Computed values

Task: estimate the r2SCAN+U result for ZnMoO4 (P-1).
Answer: magnetization M 0.0 μB per atom

Task: estimate the r²SCAN result for tetragonal Y$_{2}$Cu$_{2}$Pb (P4/mbm).
Answer: magnetization M 0.0 μB per atom

Q: What does r²SCAN give for rhombohedral Zr$_{4}$PbC$_{3}$ (R$\bar{3}$m)?
A: The magnetization M is 0.0 μB per atom.

Q: What does r²SCAN give for cubic MgTe (F$\bar{4}$3m)?
A: The magnetization M is 0.0 μB per atom.

Task: estimate the r²SCAN result for monoclinic Nd$_{2}$MnGaO$_{6}$ (P2$_{1}$/c) (remark: 4f moments left out; the magnetic order is undecided).
Answer: magnetization M 0.4 μB per atom
Experimentally, Nd2MnGaO6 (alloy, Pnma) has a saturation moment per atom of 0.608 μB (5 K, magnetometry in a 5 T field).

Q: What does PBEsol give for Zr5C4 (I4/m)?
A: The magnetization M is 0.0 μB per atom.

Task: estimate the HSE06 result for α-Si3N4 (P31c).
Answer: magnetization M 0.0 μB per atom

Task: estimate the r²SCAN result for GdThBi2 (R-3m).
Answer: magnetization M 0.0 μB per atom